* trigonal Ba3P2O2S6 (P-3m1): MACE-MPA-0+D3(BJ) (machine-learned potential) second-order elastic constant C44 16.44 GPa, polycrystalline Poisson's ratio ν (Hill average) 0.378, polycrystalline longitudinal elastic wave velocity vl 3.720 km s⁻¹, vt (polycrystal) 1.646 km s⁻¹, Debye temperature from elastic constants 190.8 K
* cubic Ti-Ta-W-Cu compound TiTaWCu (F-43m): PET-MAD-S 1.6 (machine-learned potential) polycrystalline longitudinal elastic wave velocity vl 4.352 km s⁻¹, vt (polycrystal) 2.058 km s⁻¹, Debye temperature from elastic constants 277.0 K
* trigonal BaPtSeO6 (P312), lattice fixed to that of BaPtTeO6: DFT-PBEsol (remark: without LO-TO splitting) maximum zone-center phonon frequency (no LO-TO splitting) 657 cm-1
* AlBN2 (Pmc21), -2.4% biaxial strain in the (100) plane: DFT-r2SCAN volume per atom 8 A^3/atom
* rhombohedral BeZnSe2 (beryllium zinc selenide) (R3m), +3% [0001] uniaxial strain, lateral dimensions fixed: GLLB-SC calculated bandgap 3.3 eV
* orthorhombic La-Pt-Ga compound LaPtGa3 (Fmm2): DFT-PBEsol mean density of states in a window of roughly ±0.4 eV centred on EF 0.453 states/eV per atom
* tetragonal CaRuRhP2 (calcium ruthenium rhodium phosphide) (I-4m2): r2SCAN-L mean density of states in a window of roughly ±0.2 eV centred on EF 0.398 states/eV per atom
* tetragonal BaAuSi3 (barium gold silicide) (I4mm): DFT-PBEsol bulk resistivity × MFP, c direction 59.27 10⁻¹⁶ Ω m²
* Mo, +1.6% biaxial strain parallel to (110): MEAM (force field) volume per atom 16 A^3/atom [experimental value: unstrained Mo (Im-3m): volume 15.58 Å³/atom (diffraction)]
* rhombohedral Zr3ON (R-3): SevenNet-l3i5 (machine-learned potential) second-order elastic constant C44 75.22 GPa, polycrystalline Poisson's ratio ν (Hill average) 0.347, polycrystalline longitudinal elastic wave velocity vl 6.673 km s⁻¹, vt (polycrystal) 3.226 km s⁻¹, Debye temperature from elastic constants 444.3 K
* rhombohedral BaSrTe2 (barium strontium telluride) (R3m): DFT-PBEsol mh* (harmonic average over directions) 0.336 m_e, isotropic shear modulus μ (Hill approximation) 17.56 GPa, VRH Young's modulus 44.75 GPa, energy relative to the P4/mmm phase 39.60 meV per atom, polycrystalline Poisson's ratio ν (Hill average) 0.274
* cubic Ca2Si (calcium silicide) (Fm-3m): vdW-DF3-opt1 volume per atom 30 A^3/atom
* monoclinic CdInGaSe2Te2 (C2), uniaxially strained by +1.2% along [001]: DFT-PBEsol E(ε) − E(0) 0.384 meV per atom, uniaxial stress (tension positive) 0.343 GPa
* CuGaCl4 (I-4): DFT-PBEsol lowest optical phonon frequency at Γ (imaginary shown as negative) 55.06 cm-1, mean electronic dielectric constant ε∞ 3.382, long-wavelength refractive index n∞ averaged over polarisation directions 1.839, birefringence (ne − no) 0.079
* triclinic Co3V2O8 (cobalt vanadium oxide) (P-1): DFT-r2SCAN effective mass of electrons 1.95 m_e
* tetragonal V-Mo-Rh compound V3Mo2Rh (P4/mmm), lattice fixed to that of Ta3Mo2Rh: DFT-r2SCAN calculated bandgap 0.0 eV
* tetragonal Au-In-Ag compound AuInAg2 (P4mm): HISS+SOC volume per atom 19 A^3/atom
* MgZnSe2 (P3m1): DFT-PBEsol bulk modulus B0 55 GPa
* trigonal Zr3S5Te (P3m1): rVV10 (remark: without LO-TO splitting) maximum zone-center phonon frequency (no LO-TO splitting) 323 cm-1
* tetragonal W-Ru-Co compound WRuCo2 (P4/mmm): HSE12s calculated bandgap 0.0 eV
* tetragonal AgFeSb (silver iron antimonide) (P4/nmm): DFT-HSE06 heat of formation 0.0 eV/atom
* tetragonal CsRbGeF4Br2 (I-4m2): DFT (LDA) heat of formation -2.4 eV/atom
* KLaSe2 (P63/mmc): DFT-PBEsol bulk modulus B0 34 GPa
* tetragonal Ag2InGaTe4 (silver indium gallium telluride) (I-4), at 4 GPa: DFT-HSE06 calculated direct band gap 1.338 eV [experimental value: AgGa0.5In0.5Te2 (alloy, I-42d): band gap 1.12 eV (film, 295 K, optical absorption edge)]
* CoFe7 (Fm-3m): PBEsol+SOC (remark: doubtful) magnetic moment 0.3 Bohr magnetons per atom
* orthorhombic Ca-Ag compound CaAg2 (Imma), +3% biaxial strain parallel to (010): BEEF-vdW mean density of states in a window of roughly ±0.2 eV centred on EF 0.378 states/eV per atom, E(ε) − E(0) 12.21 meV per atom, average in-plane normal stress (+ tensile, − compressive) 2.633 GPa
* In2Al3PAs4 (I-4m2): DFT-PBEsol (remark: without LO-TO splitting) maximum zone-center phonon frequency (no LO-TO splitting) 402 cm-1
* trigonal InAl3P3Bi (P3m1): GFN1-xTB (tight binding) (remark: without LO-TO splitting) maximum zone-center phonon frequency (no LO-TO splitting) 365 cm-1
* trigonal Be2HgZnTe4 (beryllium mercury zinc telluride) (P3m1): PBEsol+U effective mass of electrons 0.11 m_e
* A15 Mo3Sn (Pm-3n), ε_biax = +1.6% in the (110) plane, all other strains zero: DFT-PBEsol lowest optical phonon frequency at Γ (imaginary shown as negative) 95.52 cm-1
* Al4PAs2Sb (I-42m): DFT-HSE06 effective mass of electrons 0.26 m_e
* Ga3BP3As (Amm2): HSE12s+SOC calculated direct band gap 1.651 eV